Calculated properties

tetragonal Mn₄SeTe₃ (space group P4mm) / DFT (LDA) / formation energy: -0.16 eV per atom
rhombohedral magnesium indium titanium sulfide MgIn₂TiS₆ (space group R3) / AM05 (remark: doubtful) / mean electron effective mass: 0.39 electron masses
hexagonal hafnium silicide HfSi₂ (space group P6₄22) / PET-OMat-S (machine-learned potential) / bulk modulus: 131 GPa
kyanite (Al2SiO5) (space group P-1), at 3 GPa / DFT (LDA) / calculated band gap: 5.87 eV [measured: Al2SiO5 (kyanite, P-1) at ambient pressure: band gap = 9.4 eV (300 K, normal-incidence specular reflectance)]
hexagonal TaNb₄CN₄ (space group P6̄m2) / DFT-PBE / volume: 11.0 Å³ per atom
rhombohedral strontium palladium manganese oxide Sr₃PdMnO₆ (space group R3̄c) / DFT-r2SCAN / net magnetic moment: 0.00 μB per atom
SnBiSbS₄, ultrathin sheet / DFT-PBE (remark: without LO-TO splitting) / highest zone-center phonon frequency: 258 cm⁻¹
double perovskite Ba₂CaIrO₆ / LAK (remark: not the ground state) / largest spin moment on one atom: 1.748 μB
V₂Te₂P, ultrathin sheet / DFT-r2SCAN / density of states within about 0.2 eV of the Fermi level: 0.617 states/eV per atom
Cu3Ga (space group Pm-3m), on the lattice of Ni3Ga / SevenNet-0 (machine-learned potential) / lowest optical phonon at the zone centre (negative if imaginary): 146.8 cm⁻¹
tetragonal intermetallic Y₅Pt₂Bi (space group I4/mcm) / PET-OMat-S (machine-learned potential) / formation energy: -0.94 eV per atom
tetragonal tin silicide SnSi₃ (space group P4̄m2), uniaxially strained by +1.5% along [110] / DFT-PBE / lattice constant a: 4.083 Å / lattice constant c: 5.766 Å / density: 3.507 g/cm³ / mean distance to the nearest neighbour: 2.460 Å / shortest distance from Si to its first shell of neighbours: 2.418 Å / longest distance from Si to its first shell of neighbours: 2.586 Å
orthorhombic SnHfSi₂Se₈ (space group Pmmm) / DFT-r2SCAN / density of states within about 0.4 eV of the Fermi level: 0.251 states/eV per atom
orthorhombic calcium cerium zirconium oxide CaCeZr₂O₇ (space group Imma), +3% equibiaxial strain in (100), other strain components zero / MACE-MPA-0 (machine-learned potential) / energy relative to the unstrained cell: 23.67 meV/atom / mean in-plane stress, positive in tension: 8.499 GPa
Al5BN3P3 (space group Cm), at 3 GPa / LAK / volume: 13.8 Å³ per atom
trigonal SiGe (space group P3̄m1), (0001)-plane biaxial strain: +4.5% / Tersoff (force field) (remark: without LO-TO splitting) / highest zone-center phonon frequency: 443 cm⁻¹ [measured: Si0.5Ge0.5 (diamond-type random alloy, Fd-3m): highest zone-centre phonon = 490 cm⁻¹ (film, 300 K, Raman scattering)]
LuRu3C (space group Pm-3m) / DFT (LDA) / volume: 13.3 Å³ per atom
rhombohedral strontium aluminum titanium oxide SrAl₂TiO₆ (space group R32) / DFT-PBEsol / density: 4.719 g/cm³ / mean distance to the nearest neighbour: 1.907 Å / lattice constant a: 5.192 Å / lattice constant c: 12.91 Å / mean distance from the Ti site to its 3 nearest neighbours: 1.905 Å
gallium sulfide GaS, ultrathin sheet / PW91 / mean electron effective mass: 0.22 electron masses
monoclinic ruthenium iron sulfide RuFeS₄ (space group P2/m) / DFT (LDA) (remark: doubtful) / hole mass (harmonic mean over directions): 0.831 m_e
orthorhombic CoPtGeSi (space group Pmn2₁) / DFT-r2SCAN / density of states within about 0.2 eV of the Fermi level: 0.176 states/eV per atom
tetragonal strontium ruthenium tin oxide Sr₃Ru₂SnO₉ (space group P4/mmm), (110)-plane biaxial strain: +1% / DFT-PBE / lattice constant a: 4.024 Å / lattice constant c: 12.20 Å / density: 6.119 g/cm³ / mean distance to the nearest neighbour: 2.164 Å / shortest distance from Ru to its first shell of neighbours: 1.974 Å / longest distance from Ru to its first shell of neighbours: 2.012 Å
trigonal Te, (0001)-plane biaxial strain: +2.4% / DFT (LDA) / volume: 31.8 Å³ per atom [measured: unstrained Te (P3121): volume = 33.99 Å³/atom (diffraction)]
tetragonal potassium cadmium mercury bromide K₂CdHgBr₆ (space group P4/mmm), at 4.5 gigapascals / DFT-PBEsol / volume: 29.3 Å³ per atom